First-principles data

Crystal	Space group	System	experiment	Theory	Remark	Result
Ru$_{5}$MoSi$_{4}$	P4/mmm, no. 123	-	-	SevenNet-0 (machine-learned potential)	-	G$_{VRH}$ 55.57 GPa; polycrystalline Young's modulus (Hill) 156.2 GPa; C$_{11}$ 344.6 GPa; C$_{12}$ 225.5 GPa; C$_{13}$ 245.7 GPa; C$_{33}$ 367.2 GPa
Ga2AlB2N5	Imm2	-	-	r²SCAN	-	volume 8.8 Å³ per atom
GaKBr$_{6}$	P1, no. 1	on the lattice of RbGaBr6	-	GGA-PBEsol	-	Debye temperature from elastic constants 70.55 K
ZnBe$_{3}$Te$_{3}$S	Imm2, no. 44	Cm order with 42% unlike pairs	-	r²SCAN	-	formation energy per atom -0.57 eV/atom
AlBaGe	P$\bar{6}$m2, no. 187	-	band gap = 0 eV (a metal, no gap)	r²SCAN	-	calculated E$_{g}$ 0.00 eV
W$_{4}$Ta$_{5}$	P$\bar{3}$m1, no. 164	-	-	r²SCAN	-	average DOS within approximately ±0.2 eV of the Fermi level 0.788 states/eV per atom
brownmillerite Sr2In2O5	Ima2	+1.6% biaxial strain in the (100) plane, other dimensions held	-	PBE0	-	calculated E$_{g}$ 2.96 eV
GaBaBO$_{4}$	Pnma, no. 62	-	-	MACE-MPA-0 (machine-learned potential)	-	G$_{VRH}$ 40.82 GPa; polycrystalline Young's modulus (Hill) 107.5 GPa; Poisson's ratio ν$_{H}$ in the Hill approximation 0.317; aggregate compressional wave velocity V$_{P}$ 5.461 km/s; polycrystalline transverse sound velocity 2.828 km/s; Debye temperature from elastic constants 399.8 K
Hg$_{4}$ZnBeS$_{2}$Se$_{4}$	Cm, no. 8	-	-	r²SCAN	-	electron effective mass m* 0.07 m0
MoTa$_{4}$Si$_{3}$C$_{8}$	P3m1, no. 156	-	-	PET-OMat-S (machine-learned potential)	-	volume 12.7 Å³ per atom
ordered InAs$_{0.2}$Sb$_{0.8}$	Cmmm, no. 65	-	-	HSE	-	average DOS within approximately ±0.2 eV of the Fermi level 0.367 states/eV per atom
Cd$_{3}$Y	Cmcm, no. 63	at 2 GPa	-	HISS	-	calculated E$_{g}$ 0.00 eV
Sn8GePb7	P-4	-1.6% biaxial strain in the (110) plane	-	r²SCAN	doubtful	energy difference ΔE with respect to the unstrained lattice 3.931 meV/atom
CdAu$_{2}$GeS$_{4}$	Pmn2$_{1}$, no. 31	-	-	PET-OMat-S (machine-learned potential)	-	volume 25.1 Å³ per atom
Ag$_{3}$Na$_{3}$As$_{2}$	R$\bar{3}$m, no. 166	on the lattice of Na3Ag3Sb2	-	evGW@r2SCAN	-	calculated E$_{g}$ 0.87 eV
Hf$_{6}$P$_{2}$As	P$\bar{6}$2m, no. 189	-	-	r²SCAN	-	formation energy per atom -0.90 eV/atom
V$_{5}$NbC$_{3}$	P31m, no. 157	-	-	r²SCAN	-	average DOS within approximately ±0.2 eV of the Fermi level 0.421 states/eV per atom
PtRbCsC$_{2}$	P3m1, no. 156	-	-	HISS+SOC	-	C$_{33}$ 290.2 GPa; C$_{44}$ 5.16 GPa; Poisson's ratio ν$_{H}$ in the Hill approximation 0.311
ordered Ba$_{0.5}$Ca$_{0.5}$Cu$_{2}$O$_{3}$	P2$_{1}$/m, no. 11	-	-	SevenNet-l3i5 (machine-learned potential)	-	G$_{VRH}$ 22.08 GPa; polycrystalline Young's modulus (Hill) 57.73 GPa; Poisson's ratio ν$_{H}$ in the Hill approximation 0.307; aggregate compressional wave velocity V$_{P}$ 4.029 km/s; polycrystalline transverse sound velocity 2.126 km/s; Debye temperature from elastic constants 287.3 K
ordered Ba$_{2.5}$Sr$_{0.5}$LaIn$_{4}$	I4/mmm, no. 139	-1% biaxial strain in the (100) plane	-	r²SCAN	-	volume 35.5 Å³ per atom
Ti$_{3}$Hf$_{2}$CN$_{4}$	I4mm, no. 107	-2% biaxial strain in the (110) plane	-	CHGNet 0.3.0 (machine-learned potential)	-	volume 10.5 Å³ per atom
SrSiF	R-3m	-	-	r²SCAN	-	polycrystalline transverse sound velocity 3.357 km/s; Debye temperature from elastic constants 407.4 K
C$_{8}$H$_{20}$AsLiO$_{4}$	C2/c, no. 15	at 3 GPa	-	LDA+SOC	-	max. atomic spin moment m$_{s}$ 0.699 Bohr magnetons; largest orbital moment magnitude on any atom 0.013 Bohr magnetons
Ni$_{2}$MgO$_{4}$	I4$_{1}$/a, no. 88	spins alternating (110) planes	-	GGA-PBEsol	-	volume 9.8 Å³ per atom
TiBr$_{2}$I$_{2}$	Cmmm, no. 65	+3.6% shear strain between [001] and [100]	-	vdW-DF2	doubtful: the gap is so narrow that the bands may be inverted	hole conductivity effective mass (directional harmonic mean) 1.663 m0
1T-titanium(IV) selenide	P$\bar{3}$m1, no. 164	-1.5% uniaxial strain along [1-100]	-	r2SCAN+D3(BJ)	-	strain averaged over the two transverse directions 0.358 %
ScPt5Sb	P4/mmm	at 3 GPa	-	HSE	-	calculated E$_{g}$ 0.00 eV
CdAg$_{2}$SiSe$_{3}$Te	Cm, no. 8	-	-	GGA-PBEsol	doubtful: the gap is so narrow that the bands may be inverted	hole conductivity effective mass (directional harmonic mean) 0.784 m0
Ti$_{3}$Te$_{2}$Se	R32, no. 155	-	-	optPBE-vdW	-	G$_{VRH}$ 61.57 GPa; polycrystalline Young's modulus (Hill) 150.8 GPa; C$_{11}$ 138.8 GPa; C$_{12}$ 49.16 GPa; C$_{13}$ 65.17 GPa; C$_{33}$ 204.4 GPa
Al2Ga3N3As2	C2	+3% biaxial strain in the (001) plane	-	HSE12	-	calculated E$_{g}$ (direct) 2.139 eV
BeCs$_{4}$AsP	R3m, no. 160	-	-	GGA-PBEsol	-	volume 40.1 Å³ per atom
tetragonal calcium titanium trioxide perovskite	-	+1.6% uniaxial strain along [100]	unstrained CaTiO3 (orthorhombic perovskite, Pnma): smallest direct gap = 3.5 eV (Gamma-Gamma, approximate)	HSE	-	calculated E$_{g}$ (direct) 3.789 eV; hole conductivity effective mass (directional harmonic mean) 1.717 m0; energy difference ΔE with respect to the unstrained lattice 2.083 meV/atom; uniaxial stress (tension positive) 4.099 GPa